{"formula": "ZnGeBr5Cl", "case": "2D slab", "xc": "HSE06@PBE", "remark": "doubtful", "VBM depth below vacuum [eV]": 7.78}
{"formula": "Al3InN4", "sg": "P3m1", "case": "at 4 GPa", "xc": "PBE", "average high-frequency dielectric constant": 5.241}
{"formula": "simple cubic Bi", "sg": "Pm-3m", "case": "started as P21/m", "xc": "r2SCAN", "calculated energy band gap [eV]": 0.00, "lab value": "Bi (phase not stated): band gap 0.8 eV (monolayer, planar honeycomb bonded to SiC(0001), topologically nontrivial gap)"}
{"formula": "ZrHf2Ta3Sb2", "sg": "Pm", "xc": "PBE", "crystal density [g/cm3]": 12.74, "mean NN distance [Å]": 2.782, "cell length a [Å]": 5.427, "unit-cell edge length b [Å]": 5.431, "lattice parameter c [Å]": 5.461, "conventional unit-cell parameter β [°]": 91.73}
{"formula": "YbGeP2", "sg": "P3m1", "case": "on the lattice of EuGeP2", "xc": "r2SCAN", "remark": "4f levels left out", "calculated energy band gap [eV]": 0.00}
{"formula": "Pb2NiMnY2", "sg": "P-4m2", "xc": "PBEsol", "volume per atom [A^3/atom]": 22.3}
{"formula": "PtMgAs2", "sg": "R3m", "xc": "MS2", "density of states within about 0.2 eV of the Fermi energy [states/eV per atom]": 0.554, "⟨v_F⟩ [10⁵ m/s]": 4.549}
{"formula": "PdTiGe", "sg": "P4/nmm", "xc": "AM05", "ΔH_f [eV per atom]": -0.48}
{"formula": "PtSe", "sg": "P4_2/m", "xc": "GFN1-xTB (tight binding)", "volume per atom [A^3/atom]": 19.8}
{"formula": "Ni4Pt4CoFe3", "sg": "Pmm2", "xc": "PBEsol", "density of states within about 0.4 eV of the Fermi energy [states/eV per atom]": 0.906, "degree of spin polarisation around E_F [%]": -52.56, "maximum spin magnetic moment on a single atom [μ_B]": 3.149}
{"formula": "L10 MnGa", "sg": "P4/mmm", "case": "+0.5% biaxial strain in the (001) plane", "xc": "PBE", "net magnetization [μB/atom]": 1.24}
{"formula": "Co2RuV3Si3", "sg": "Imm2", "xc": "LAK", "density of states within about 0.2 eV of the Fermi energy [states/eV per atom]": 0.443}
{"formula": "HgKNaTe2", "sg": "P-4m2", "xc": "AM05", "remark": "doubtful: it relaxed to a cell whose proportions differ from the given one's by over 8%; without LO-TO splitting", "highest-frequency Γ mode without LO–TO splitting [cm-1]": 168}
{"formula": "Sn2Si3Ge4C", "sg": "P3m1", "xc": "PBEsol", "remark": "doubtful: the k-mesh, or the interpolation on it, may be too coarse", "DOS at E_F [states/eV per atom]": 0.255}
{"formula": "ZnCdCl4", "case": "2D slab, +1.2% biaxial strain in its plane", "xc": "HSE06@PBE", "calculated minimum direct energy gap [eV]": 5.275}
{"formula": "SnZnO3", "sg": "C2/m", "case": "+3% uniaxial strain along [001], other dimensions held", "xc": "LDA", "remark": "doubtful", "E_strained − E_unstrained [meV per atom]": 5.358}
{"formula": "TaAlBa2O6", "sg": "Fm-3m", "xc": "PBEsol", "ε(0)": 22.8}
{"formula": "CoIr7Sc4", "sg": "C2/m", "case": "+0.8% uniaxial strain along [001]", "xc": "r2SCAN", "calculated energy band gap [eV]": 0.00}
{"formula": "SnZnCu2Se4", "sg": "I-42m", "case": "-0.8% biaxial strain in the (110) plane", "xc": "MACE-MPA-0 (machine-learned potential)", "volume per atom [A^3/atom]": 23.7, "lab value": "unstrained SnZnCu2Se4 (I-42m): volume 22.93 Å³/atom (diffraction)"}
{"formula": "antifluorite Rb2Se", "sg": "Fm-3m", "case": "at 4 GPa", "xc": "LDA", "calculated minimum direct energy gap [eV]": 2.694}
{"formula": "GaTlSeTe", "sg": "Fmmm", "xc": "PBE", "remark": "doubtful: the gap is so narrow that the bands may be inverted", "reciprocal of the direction-averaged inverse hole effective mass [m_e]": 0.370}
{"formula": "VTi2ZrC4", "sg": "Pmmm", "xc": "PET-MAD-S 1.6 (machine-learned potential)", "remark": "without LO-TO splitting", "highest-frequency Γ mode without LO–TO splitting [cm-1]": 712}
{"formula": "Ti2ThO6", "sg": "C2/c", "xc": "PBEsol", "remark": "without LO-TO splitting", "highest-frequency Γ mode without LO–TO splitting [cm-1]": 721, "lab value": "Ti2ThO6 (brannerite (monoclinic), C2/m): highest zone-centre phonon 765 cm⁻¹ (ceramic, Raman spectroscopy)"}
{"formula": "NbFe2BaO6", "sg": "R3", "xc": "MACE-MPA-0 (machine-learned potential)", "volume per atom [A^3/atom]": 13.3}
{"formula": "ReMo2TaS8", "sg": "Pmm2", "xc": "r2SCAN+D3(BJ)", "cell length a [Å]": 3.237, "unit-cell edge length b [Å]": 11.96, "lattice parameter c [Å]": 5.557, "crystal density [g/cm3]": 6.292, "mean NN distance [Å]": 2.401, "shortest S–neighbor distance in the first coordination shell [Å]": 2.381}
{"formula": "MoTaC2", "sg": "R-3m", "case": "+2.4% biaxial strain in the (10-10) plane", "xc": "PET-OMat-S (machine-learned potential)", "E_strained − E_unstrained [meV per atom]": 20.69, "average in-plane stress (tensile positive) [GPa]": 12.47}
{"formula": "TiNiCuGa", "sg": "P4mm", "xc": "PBE", "ΔH_f [eV per atom]": -0.27}
{"formula": "AgCoMn2Sb2", "sg": "R3m", "case": "-3% uniaxial strain along [11-20]", "xc": "PBE", "mean strain normal to the load axis [%]": 1.202}
{"formula": "zinc-blende LiBr", "xc": "PBE0", "calculated energy band gap [eV]": 6.98, "lab value": "LiBr (rock salt, Fm-3m): band gap 7.6 eV (mostly low-temperature values)"}
{"formula": "AlScN2", "sg": "C2/m", "case": "+2% biaxial strain in the (001) plane", "xc": "PBEsol", "longest Sc bond length in the first coordination shell [Å]": 2.238, "strain perpendicular to the (001) plane [%]": -1.221}
{"formula": "InGaO3", "sg": "R3c", "xc": "GW (G₀W₀@PBEsol)", "calculated minimum direct energy gap [eV]": 3.212, "lab value": "InGaO3 (β-Ga2O3 type, C2/m): band gap 3.3 eV (approximate)"}
{"formula": "GeSiO4", "sg": "Cmmm", "xc": "BLYP", "frequency of the lowest Γ-point optical mode (negative values denote imaginary frequencies) [cm-1]": 156.3}